Calculated properties

When Ba3P2 (P-3m1) is calculated with DD-RSH-CAM, the calculated band gap Eg is 1.05 eV. We ran DD-r2SCANH on MgKBO3 (C2/c) and found that its calculated band gap Eg is 8.48 eV. We ran r2SCAN+D3(BJ)-ATM on Ti2BN (Cmcm) and found that its calculated band gap Eg is 0.00 eV. We ran HSE06 hybrid DFT on chalcopyrite AgAlS2 (I-42d) (at 0.5 GPa) and found that its calculated band gap Eg is 2.87 eV. When AgAlS2 (I-42d) at ambient pressure is measured, the band gap is 3.13 eV (single crystal, room-temperature gap). When CdMg3S2Te2 (Pm) is calculated with B1WC, the calculated band gap Eg is 1.83 eV. We ran HSE06 hybrid DFT on Al2InPAs2 (I-4m2) (-2% uniaxial strain along [110]) and found that its calculated band gap Eg is 1.88 eV. We ran HSE06 hybrid DFT on Al2B5N6P (R3m) (remark: doubtful) and found that its calculated band gap Eg is 0.27 eV. When K2PF5 (I4mm) is calculated with DD-RSH-CAM, the calculated band gap Eg is 9.56 eV. When Zn3HgS2Se2 (Pm) is calculated with HSE06 hybrid DFT, the calculated band gap Eg is 1.82 eV. We ran HISS on HgSnCs2Br6 (R-3) and found that its calculated band gap Eg is 1.11 eV. We ran rVV10 on GaAgP2Se5S (P1) and found that its calculated band gap Eg is 0.24 eV. We ran HSE06 hybrid DFT on BiAgFr2Br6 (Fm-3m) and found that its calculated band gap Eg is 2.19 eV.